{"formula": "rhombohedral ordered GeS0.6Se0.4", "sg": "R-3m", "xc": "r2SCAN", "volume per atom [Å3/atom]": 20.6}
{"formula": "rhombohedral As2BaO11Sb2", "sg": "R-3m", "xc": "MS0", "volume per atom [Å3/atom]": 15.7}
{"formula": "hexagonal LiTaO2 (lithium tantalum oxide)", "sg": "P6_3/mmc", "xc": "PET-OMat-S+D3(BJ) (machine-learned potential)", "volume per atom [Å3/atom]": 9.3}
{"formula": "trigonal intermetallic InAuNiSn", "sg": "P3m1", "xc": "OFR2", "volume per atom [Å3/atom]": 19.2}
{"formula": "tetragonal intermetallic IrRh2Pt", "sg": "I-4m2", "xc": "SevenNet-l3i5 (machine-learned potential)", "volume per atom [Å3/atom]": 14.7}
{"formula": "tetragonal HfRhCuSi2 (hafnium rhodium copper silicide)", "sg": "I-4m2", "xc": "r2SCAN", "volume per atom [Å3/atom]": 14.5}
{"formula": "monoclinic HfNbMo2N4 (hafnium niobium molybdenum nitride)", "sg": "P2/m", "xc": "r2SCAN", "volume per atom [Å3/atom]": 10.6}
{"formula": "tetragonal ordered Cd0.5Zn0.5S", "sg": "P-4m2", "case": "ε_[001] = +1.6%, uniaxial", "xc": "PET-OMat-S (machine-learned potential)", "volume per atom [Å3/atom]": 23.1}
{"formula": "Nb2C", "sg": "P-3m1", "case": "+0.8% biaxial strain in the (10-10) plane", "xc": "HSE06", "volume per atom [Å3/atom]": 14.0}
{"formula": "tetragonal B2NP", "sg": "P-4m2", "xc": "r²SCAN+D3(BJ)", "volume per atom [Å3/atom]": 8.5}
{"formula": "Ta2VCN2", "sg": "Ama2", "xc": "PBEsol", "volume per atom [Å3/atom]": 10.7}
{"formula": "TiNbMoAl5", "sg": "P4/mmm", "xc": "HSE06", "volume per atom [Å3/atom]": 15.7}
{"formula": "rhombohedral Bi3SbSe6", "sg": "R3m", "xc": "optB88-vdW", "volume per atom [Å3/atom]": 29.7}
{"formula": "cubic intermetallic PdAgZn2", "sg": "Fm-3m", "xc": "HSE06", "volume per atom [Å3/atom]": 15.0}
{"formula": "geversite (platinum diantimonide)", "case": "-2.25% biaxial strain parallel to (001)", "xc": "HSE06", "volume per atom [Å3/atom]": 21.7, "experiment": "unstrained PtSb2 (Pa-3): volume 22.28 Å³/atom (diffraction)"}
{"formula": "gallium(III) antimonide", "xc": "PET-MAD-S 1.6 (machine-learned potential)", "volume per atom [Å3/atom]": 28.9}
{"formula": "orthorhombic intermetallic TaNb3Au", "sg": "Cmmm", "xc": "r2SCAN", "volume per atom [Å3/atom]": 17.8}
{"formula": "Zn2SnSiSb2P2", "sg": "P1", "xc": "r2SCAN", "volume per atom [Å3/atom]": 24.7}
{"formula": "3R-tungsten disulphide", "sg": "R3m", "xc": "SCAN+rVV10", "volume per atom [Å3/atom]": 18.0, "experiment": "volume 17.74 Å³/atom (diffraction)"}
{"formula": "hexagonal intermetallic SrCu2Al3", "sg": "P6/mmm", "xc": "r²SCAN+rVV10", "volume per atom [Å3/atom]": 17.8}
{"formula": "tetragonal AsBrCaMg", "sg": "P4/nmm", "xc": "MACE-MPA-0 (machine-learned potential)", "volume per atom [Å3/atom]": 26.0}
{"formula": "ScAuZnAl", "sg": "F-43m", "xc": "TM", "volume per atom [Å3/atom]": 16.6}
{"formula": "H", "sg": "I4/mmm", "case": "at 1 GPa", "xc": "HSE06+D3", "remark": "doubtful: two programs disagree under rVV10", "volume per atom [Å3/atom]": 8.5}
{"formula": "NiCo", "sg": "Fddd", "xc": "PBEsol", "remark": "doubtful: it relaxed to a cell whose proportions differ from the given one's by over 8%", "volume per atom [Å3/atom]": 10.4}
{"formula": "orthorhombic ordered Mg0.25Zn0.75Te0.5S0.25Se0.25", "sg": "Amm2", "xc": "SevenNet-l3i5 (machine-learned potential)", "volume per atom [Å3/atom]": 26.5}
{"formula": "Al4Se3Po2", "sg": "C2/m", "xc": "LDA", "volume per atom [Å3/atom]": 22.8}
{"formula": "Ti3NiPd2Ge3", "sg": "Amm2", "case": "+4.5% uniaxial strain along [100]", "xc": "MACE-MPA-0 (machine-learned potential)", "volume per atom [Å3/atom]": 15.3}
{"formula": "orthorhombic intermetallic SrCaAu2Zn", "sg": "Imm2", "case": "ε_[001] = +2%, uniaxial", "xc": "PBEsol", "volume per atom [Å3/atom]": 24.0}
{"formula": "Mg4IrCu", "sg": "I422", "case": "at 10 GPa", "xc": "HISS", "volume per atom [Å3/atom]": 16.2}
{"formula": "rhombohedral ditin trioxide", "sg": "R-3", "case": "+2.4% biaxial strain parallel to (0001)", "xc": "r²SCAN+rVV10", "volume per atom [Å3/atom]": 17.1}
{"formula": "monoclinic ordered Al2Se1.5S1.5", "sg": "Cm", "case": "ε_[001] = +1%, uniaxial", "xc": "rVV10", "volume per atom [Å3/atom]": 22.0}
{"formula": "tetragonal BCu2InTe4", "sg": "I-4", "xc": "HSE06", "volume per atom [Å3/atom]": 26.0}